Computed values

Crystal & Space group & Case & Method & Remark & Result & expt. \\
\hline
Ag$_{3}$BiF$_{6}$ (silver bismuth fluoride) & No. 14 & - & HSE06 & - & calculated least direct gap 4.20 eV & - \\
Ni13Pt11 & I4/mmm & - & r2SCAN & - & volume 13.0 Å³/atom & - \\
intermetallic Li$_{2}$PtSn & No. 216 & (221) surface & r2SCAN+rVV10 & - & surface energy 1.05 J/m2 & - \\
GaGe$_{2}$As & No. 122 & - & r2SCAN+rVV10 & - & shear modulus 46 GPa; Young's modulus 113 GPa & - \\
Zr$_{5}$PtSb$_{3}$ (zirconium platinum antimonide) & No. 193 & - & r2SCAN & - & bulk modulus 128 GPa & - \\
Cs$_{2}$AgH$_{2}$I$_{2}$F$_{3}$ & No. 5 & (150) surface & r2SCAN+rVV10 & - & surface energy 0.22 J/m2 & - \\
intermetallic Pd$_{4}$Pt$_{4}$Bi & No. 139 & (110) surface & r2SCAN & - & surface energy 1.44 J/m2 & - \\
MoGeSi & No. 62 & - & LDA & - & density 7.89 g/cm³; energy above competing phases 29 meV/atom; states at Fermi level 0.10 per eV per atom & - \\
TiMn & Pm-3m & - & r2SCAN & - & volume 13.9 Å³/atom & - \\
triclinic CuWO4 & P-1 & - & HSE06 & - & largest atomic moment 0.77 μB; magnetisation 0.00 T; lead of parallel spins over the best other order -6 meV per magnetic atom & ordered moment 0.67 μB (for Cu) \\
Ca$_{5}$V$_{3}$O$_{13}$ (calcium vanadium oxide) & No. 2 & - & r2SCAN+U & - & calculated band gap 2.58 eV & - \\
Y$_{3}$Co$_{8}$Ge (yttrium cobalt germanide) & No. 194 & - & r2SCAN & - & volume 14.8 Å³/atom & - \\
Y$_{3}$RuO$_{7}$ (yttrium ruthenium oxide) & No. 20 & - & r2SCAN (on a learned potential's structures, which DFT didn't relax again where its forces were small, with any size correction from that potential's own relaxations) & here with no correction for the supercell's size & migration barrier for O by vacancies along the easiest path 1.03 eV & - \\
Ta$_{4}$Co$_{2}$N (tantalum cobalt nitride) & No. 227 & - & r2SCAN & - & largest atomic moment 1.34 μB; magnetisation 0.36 T; size of the spin polarisation at Fermi level 59 %; lead of parallel spins over the best other order 35 meV per magnetic atom & - \\
Na$_{2}$Zn$_{2}$O$_{3}$ (sodium zinc oxide) & No. 96 & - & r2SCAN & - & energy of formation -1.58 eV/atom & - \\
BN & No. 186 & (10$\bar{1}$0) surface & r2SCAN+rVV10 & - & surface energy 2.85 J/m2 & - \\